Calculated properties

At the LDA level, ZnPdMg$_2$ [P4/mmm] (-3% axial strain along [110] at fixed cross-section) shows a theoretical band gap of 0.00 eV.
According to AM05, α-quartz silica has a theoretical band gap of 5.83 eV. Experiment gives SiO2 (P3221) a band gap of 9.0 eV (quartz, approximate).
According to LDA, TiMn2 [P63/mmc] (+2% biaxial strain in the (0001) plane) has a theoretical band gap of 0.00 eV.
According to HSE06, FeVP$_2$S$_6$ [C2] has a theoretical band gap of 2.32 eV.
At the r²SCAN+SOC level, WPb$_3$O$_5$BrCl [Cmcm] shows a theoretical band gap of 2.54 eV.
At the HSE06@PBE level, rock-salt SrO [Fm-3m] shows a theoretical band gap of 5.01 eV. Experimentally, it has a band gap of 5.7 eV.
According to HSEsol, AlBAs$_2$ [P3m1] has a theoretical band gap of 0.00 eV.
According to AM05+U, iron vanadate (FeVO$_4$) [Cmcm] (applied [001]–[010] shear of +0.75%) (remark: not the ground state) has a theoretical band gap of 1.38 eV. Experiment gives unstrained FeVO4 (phase I, P-1) a band gap of 2.1 eV.
At the PBE level, a sheet of Mo3Nb2VS12 (-1.5% biaxial strain in its plane) shows a theoretical band gap of 0.00 eV.
According to HSE06, frankdicksonite (barium fluoride) has a theoretical band gap of 8.74 eV. In the lab, it shows a band gap of 10.6 eV.
At the GW (G₀W₀@LDA) level, hafnium titanate (HfTiO$_4$) [P$\bar{4}$m2] shows a theoretical band gap of 3.94 eV. Measurements on HfTiO4 (orthorhombic, Pbcn) find an optical gap of 3.42 eV (film, annealed, indirect allowed transition, XPS Hf:Ti 0.38:0.62, optical absorption).
At the HSE06@PBE level, Hf$_2$PbSrO$_6$ [Amm2] (under uniaxial strain of -1.6% in the [010] direction) shows a theoretical band gap of 4.60 eV.
According to PBE, magnesium scandium sulfide thiospinel (under biaxial strain of -1.5% in the (001) plane) has a theoretical band gap of 1.42 eV. Experiment gives unstrained MgSc2S4 (Fd-3m) a band gap of 3.0 eV (powder, 300 K, optical).
At the PBE level, Sb [Pm-3m] shows a theoretical band gap of 0.00 eV. Experimentally, Sb (amorphous) has a band gap of 0.1 eV.
According to PBEsol, Sb$_2$B$_3$N$_5$ [R3m] (under uniaxial strain of +2% in the [0001] direction) has a theoretical band gap of 0.00 eV.
At the r²SCAN level, L10 FeNi [P4/mmm] (under biaxial strain of -1.5% in the (001) plane) shows a theoretical band gap of 0.00 eV.